Calculated properties

Formula; Space group; Theory; Remark; Formation enthalpy [eV atom⁻¹]; measured
LaPt4Zn; F-43m; N12; -; -0.8; -
BeHg2ZnTe4; R3m; DFT (r2SCAN); -; -0.3; -
RbLiWO4; I-4; DFT (r2SCAN); -; -2.4; -
Sr4BeCdP2As2; Pm; SCAN; doubtful: it includes the strain energy of another functional's geometry; -1.0; -
NiAu2Cu; Pmmm; hybrid DFT (HSE06); -; 0.1; -
ordered Ba0.25Sr0.75O2; Imm2; hybrid DFT (HSE06); -; -1.9; -
Pb3ZnSe3Te; R3m; DFT (LDA); doubtful: it includes the strain energy of another functional's geometry; -0.4; -
cubic lanthanum dihydride; -; DFT (PBEsol); -; -0.7; formation enthalpy = -207.5 kJ/mol